Simulation summary

formula & space group & system & measured & functional & remark & result \\
\hline
iron & Im$\bar{3}$m & (110) surface, slab thickness = 13.6 Å & - & PBEsol & - & net magnetic moment 2.2 μB/atom \\
Ge3Si7 & Imm2 & neutral Ge vacancy (site 1 of 2), 30-atom cell & - & PBEsol & - & mean outward shift of the defect site's first shell of neighbours -0.391 Å; largest shift of a host atom 0.523 Å \\
GeO$_{4}$Sn & P2$_{1}$/c & (001) surface, slab thickness = 10.2 Å & - & LDA & doubtful: it includes the strain energy of another functional's geometry & surface energy 1.8 J/m2 \\
cassiterite (tin dioxide) & - & (001) surface, slab thickness = 6.4 Å & SnO2 (P42/mnm): ionisation energy 7.9 eV & PBEsol & - & ionization energy 6.9 eV \\
GaInTe$_{2}$ & P6$_{3}$mc & sheet, 3 layers thick & - & r2SCAN+D3(BJ)-ATM & doubtful & electron affinity 4.0 eV \\
sodium tetrachlorobismuthate & C2/m & - & - & PBE+D3(BJ) & doubtful & mean electron effective mass 0.86 m_e \\
zinc blende GeSn & - & (110) surface, H-passivated thin film, t = 10.8 Å & - & PBE & - & electron affinity 4.2 eV \\
ferroelectric sodium nitrite & - & (010) surface, slab thickness = 8.1 Å & bulk NaNO2 (Imm2): optical gap 3.14 eV (293 K) & HSE06@PBE & - & calculated smallest direct gap 3.765 eV \\
Hf$_{2}$S$_{3}$Se$_{5}$Sn$_{2}$ & Pm & neutral S vacancy defect (VS) (site 2 of 3), relative to the pure elements, supercell of 24 atoms & - & PBE & doubtful: it includes the strain energy of another functional's geometry & formation energy 1.2 eV \\
CrN$_{2}$Na & I$\bar{4}$2d & neutral Na-on-Cr antisite defect (NaCr), 32-atom supercell & - & PBE & doubtful & spin polarisation near the Fermi level 11.15 %; net spin moment of the cell 1.238 μB \\
As$_{2}$In$_{5}$Sb$_{3}$ & R3m & (11$\bar{2}$0) surface, slab thickness = 6.7 Å & - & PBEsol & - & ionization energy 4.7 eV \\
Cs$_{2}$NiO$_{2}$ & I4/mmm & substitutional Pt on the Ni site (PtNi), 1 in every 5 substituted & - & PBEsol & - & lattice constant a 4.363 Å; lattice constant c 13.47 Å; mean distance from the doped site to its 2 nearest neighbours 1.841 Å; change in volume per atom 1.084 % \\
tungsten disulfide & P6$_{3}$/mmc & sheet, 2 layers thick & WS2 (bilayer, P63/mmc): optical gap 1.73 eV (few layers, 2 layers, 300 K, photoluminescence) & MS2 & - & calculated band gap 1.5 eV \\
In$_{2}$SSe & P3m1 & sheet, 1 ML & - & PBE+D3(BJ) & - & formation energy -0.5 eV/atom \\
TaMo3Se8 & - & sheet & - & r2SCAN+rVV10 & - & work function 5.5 eV \\
Nb4AlTe8 & F-43m & (001) surface, 11.2 Å film & - & revPBE & doubtful: it includes the strain energy of another functional's geometry & surface energy 0.2 J/m2 \\